hexagonal trilithium nitride (Li₃N) (space group P6/mmm, hexagonal), biaxial ε_∥ = +0.5%, (0001) plane by GW (G0W0@PBEsol) => calculated smallest direct gap 2.057 eV
monoclinic ZrSi₂N₄ (space group Pm, monoclinic), uniaxial strain ε = -1% along [100] by PBE0 => calculated smallest direct gap 4.188 eV
hexagonal WSSe (space group P6̄m2, hexagonal) by GW (G0W0@PBE) (remark: doubtful) => calculated smallest direct gap 1.442 eV; vs measured: WSSe (alloy, P63/mmc): optical gap = 1.77 eV (1 layer, micro-photoluminescence peak)
α-trisilicon tetranitride by PW91 => calculated smallest direct gap 4.761 eV; vs measured: optical gap = 5.6 eV (powder, diffuse reflectance edge)